Task: estimate the PET-OMat-S (machine-learned potential) result for Ca8CuNi3 (Pm).
Answer: bulk modulus 25 GPa

Task: estimate the r²SCAN result for La₄AgAu₃Si₄ (Imm2).
Answer: elastic Debye temperature 275.7 K

Q: What does HSE06 give for a K dopant on a Mo site (site 2 of 2) in delta-molybdenum mononitride (P6₃mc) (on 1 of 16 sublattice sites) (remark: doubtful: the cells may differ in a second way, such as a distortion that only some of them made, so their differences needn't come from the stated change)?
A: The density of states within about 0.4 eV of the Fermi level is 0.239 states/eV per atom.

Q: What does PBEsol give for neutral antisite Si on the Cu sublattice (next to 8 Cu and 2 Si) in CaCu₁₁Si (P-1) (26 atoms per supercell)?
A: The density of states within about 0.4 eV of the Fermi level is 0.331 states/eV per atom.

Q: What does HSE06 give for neutral antisite Ni on the Al sublattice (site 3 of 3) in Ni₄AuAl₃ (P4/mmm) (32-atom supercell, elemental reference states) (remark: doubtful: it includes the strain energy of another functional's geometry)?
A: The defect formation energy is 1.7 eV.

Task: estimate the PET-OMat-S (machine-learned potential) result for V3CrPt4 (I4/mmm).
Answer: shear modulus (Hill average) 125.2 GPa, Young's modulus (Hill average) 313.7 GPa, highest zone-centre vibration of the computed cell 246.7 cm⁻¹, energy of mixing from VPt and CrPt in the P4/mmm structure -16.70 meV/atom, Poisson's ratio (Hill average) 0.253 and longitudinal speed of sound in a polycrystal 5.132 km/s

Task: estimate the GW (G₀W₀@r2SCAN) result for Mg2MnI6 (P-31m) (remark: doubtful: the k-points may have missed a band edge, or a crossing of bands).
Answer: calculated band gap 4.9 eV

Task: estimate the PBEsol result for a Zr dopant on a Sc site in ScNbAs (P4/nmm) (on 1 of 8 sublattice sites).
Answer: substitution energy 0.0 eV

Task: estimate the PET-OMat-S+D3(BJ) (machine-learned potential) result for ordered CuInTe₀.₂₅Se₀.₇₅S (P1).
Answer: volume 23 Å³/atom

Task: estimate the N12 result for a La dopant on a Zr site in ordered BaZr₀.₅Ti₀.₅O₃ (Fm-3m) (on 1 of 4 sublattice sites).
Answer: calculated widest gap near the Fermi level 2.218 eV and calculated gap between filled and empty levels 0.000 eV
In the lab, undoped BaZr0.5Ti0.5O3 (alloy, Pm-3m) shows a band gap of 3.3 eV (diffuse reflectance).

Task: estimate the HISS+SOC result for Pb4AsI5 (C2/m).
Answer: calculated smallest direct gap 0.762 eV and hole mass (harmonic mean over directions) 0.173 m_e

Q: What does PET-OMat-S (machine-learned potential) give for Sr₄Ag₂Cu₂Bi₃As (Imm2)?
A: The highest zone-centre vibration of the computed cell is 163.7 cm⁻¹ and the energy of mixing from Sr2AgCuAs2 and Sr2AgCuBi2 in the P-6m2 structure is 30.03 meV/atom.

Q: What does PBEsol give for a Hf dopant on a Nb site (site 2 of 2) in ordered Ta₀.₅Nb₂.₅Ir (P-4m2) (on 1 of 20 sublattice sites)?
A: The density of states within about 0.4 eV of the Fermi level is 0.711 states/eV per atom.

Task: estimate the LDA result for Hf3RuPd2 (P4/mmm) (remark: doubtful: it includes the strain energy of another functional's geometry).
Answer: energy of formation -0.7 eV/atom

Task: estimate the r²SCAN result for an YSc₂N₃(100) slab (Pmmn) (6.5-Å-thick slab).
Answer: mean distance to the nearest neighbour 2.080 Å, distance between the film's outermost nuclei 5.035 Å and shortest distance between two atoms 2.033 Å

Q: What does r²SCAN give for Cd substituting for In in Y2ZrInC (P4/mmm) (1 in 6)?
A: The substitution energy is 0.9 eV.

Task: estimate the PBEsol result for a neutral vacancy on the S sublattice (next to 4 Cd and 2 Mg) in ordered Mg₀.₅Cd₀.₅S₀.₇₅Te₀.₂₅ (Cmmm) (32-atom supercell, elemental reference states).
Answer: defect formation energy 2.6 eV

Task: estimate the PET-OMat-S (machine-learned potential) result for a neutral Fe vacancy (6-fold site) in GdFe5 (P6/mmm) (36-atom cell, Fe-rich).
Answer: defect formation energy 1.5 eV

Q: What does HSE06 give for GaSi₃Sn₄Bi₄ (Cm) (remark: doubtful)?
A: The energy of mixing from GaSnBi and SiSnBi in the I4mm structure is -0.001 meV/atom.

Task: estimate the r²SCAN result for Fe6CoNi (P4/mmm).
Answer: density of states within about 0.4 eV of the Fermi level 0.456 states/eV per atom, spin polarisation near the Fermi level -40.19 %, largest spin moment on one atom 2.973 μB, orbital moment of the most magnetic element 0.048 μB and energy of mixing from Fe3Co and Fe3Ni in the Fm-3m structure -11.12 meV/atom

Task: estimate the HSE06 result for a neutral Si vacancy (next to 4 Nb, 5 Si and 1 W) in Nb2WMoSi8 (Cmm2) (36-atom cell).
Answer: density of states within about 0.4 eV of the Fermi level 0.277 states/eV per atom

Q: What does r²SCAN give for the (11-20) surface of Ta7Mo (R-3m) (6.9 Å film)?
A: The mean distance to the nearest neighbour is 2.756 Å, the distance between the film's outermost nuclei is 4.585 Å and the shortest distance between two atoms is 2.726 Å.

Q: What does r2SCAN+D3(BJ) give for a HfGe₂BiO₈(100) slab (I-4m2) (6.8-Å-thick slab)?
A: The density of states within about 0.2 eV of the Fermi level is 0.192 states/eV per atom.

Task: estimate the SOGGA11 result for the neutral Ga self-interstitial in ordered In₀.₇₅Ga₀.₂₅N (Cm) (32-atom supercell, elemental reference states) (remark: doubtful: it includes the strain energy of another functional's geometry).
Answer: defect formation energy 4.1 eV

Task: estimate the PBEsol result for a TiAl₅(010) slab (C2/m) (4.3-Å-thick slab).
Answer: surface energy 1.1 J/m2

Q: What does PBEsol give for ordered HfSb₀.₂₅As₀.₅P₀.₂₅ (P-6m2)?
A: The volume is 20 Å³/atom.

Task: estimate the optB88-vdW result for a neutral vacancy on the vanadium sublattice in kagome metal potassium vanadium antimonide (27 atoms per supercell).
Answer: density of states within about 0.4 eV of the Fermi level 0.584 states/eV per atom

Q: What does LDA give for a BeTl₂SiTe₄(100) slab (I-42m) (8.3-Å-thick slab) (remark: doubtful: it includes the strain energy of another functional's geometry)?
A: The surface energy is 0.3 J/m2.

Q: What does PBEsol give for Ca₂LaNbO₆ (R3)?
A: The calculated widest gap near the Fermi level is 3.785 eV and the calculated gap between filled and empty levels is 3.785 eV.

Q: What does HSE06 give for Al2O3 (C2/c)?
A: The calculated band gap is 6.5 eV.
As measured, Al2O3 (phase not stated) has a band gap of 8.7 eV.

Q: What does TM give for a Br dopant on an O site in cubic scandia (Ia-3) (on 1 of 24 sublattice sites) (remark: doubtful: it includes the strain energy of another functional's geometry)?
A: The substitution energy is 6.2 eV.

Q: What does r2SCAN+D3(BJ) give for Bi₂STeI₂ (Pm)?
A: The energy of formation is -0.6 eV/atom.